- orthorhombic TlBaBr3 (Cmcm): r2SCAN+rVV10 volume per atom 37.8 Å³ per atom
- tetragonal CdIn2Po4 (I-4): r2SCAN+rVV10 volume per atom 37.8 Å³ per atom
- monoclinic Sr2Sb2O2Se3 (C2/m): DFT-r2SCAN volume per atom 24.0 Å³ per atom; vs experiment: Sr2Sb2O2Se3 (P21/c): volume = 24.05 Å³/atom (295 K, diffraction)
- tetragonal Cs2PdI2Cl4 (I4/mmm): r2SCAN+rVV10 volume per atom 32.0 Å³ per atom; vs experiment: volume = 33.15 Å³/atom (diffraction)
- monoclinic Au7Zn2Al (C2/c): DFT-r2SCAN volume per atom 16.6 Å³ per atom
- monoclinic Zn3Mn2Si4O14 (C2/c): r2SCAN+U volume per atom 11.3 Å³ per atom
- cubic ZrFeRhGa (F-43m): DFT-r2SCAN volume per atom 15.1 Å³ per atom
- tetragonal SrMgIn3 (I-4m2): DFT-r2SCAN volume per atom 27.9 Å³ per atom
- monoclinic AgBrCl (Cm): r2SCAN+rVV10 volume per atom 25.5 Å³ per atom
- triclinic Ca4Mg3FeSi8O24 (P1): r2SCAN+U volume per atom 11.1 Å³ per atom
- trigonal RbCeCu2P2 (P-3m1): DFT-r2SCAN volume per atom 21.9 Å³ per atom
- orthorhombic ScTiCo2Sb2 (Pmn21): DFT-r2SCAN volume per atom 17.7 Å³ per atom
- orthorhombic LaYCu4 (Immm): DFT-r2SCAN volume per atom 19.4 Å³ per atom
- tetragonal Y2ScGa (P4/mmm): DFT-r2SCAN volume per atom 26.4 Å³ per atom
- tetragonal Ba8Ca3Nb5O24 (I4/mmm): DFT-r2SCAN volume per atom 14.9 Å³ per atom
- monoclinic dilithium naphthalenedicarboxylate (C12H6Li2O4) (P21/c): r2SCAN+rVV10 volume per atom 9.3 Å³ per atom; vs experiment: volume = 9.82 Å³/atom (298 K, diffraction)
- rhombohedral KPtO3 (R-3): DFT-r2SCAN volume per atom 14.8 Å³ per atom
- tetragonal LaNiPtGa2 (P4/nmm): DFT-r2SCAN volume per atom 18.1 Å³ per atom
- K2CeCu2S4 (C2/m): DFT-r2SCAN volume per atom 22.5 Å³ per atom
- tetragonal MnPt9In2 (P4/mmm): DFT-r2SCAN volume per atom 15.8 Å³ per atom
- monoclinic CaNpVO6 (C2/c): DFT-r2SCAN volume per atom 14.8 Å³ per atom
- orthorhombic iron(III) tellurite (Fe2(TeO3)3) (Pnma): r2SCAN+U volume per atom 14.4 Å³ per atom
- rhombohedral ScTi2Cu6 (R-3m): DFT-r2SCAN volume per atom 13.7 Å³ per atom
- tetragonal TaNiPt14 (P4/mmm): DFT-r2SCAN volume per atom 15.2 Å³ per atom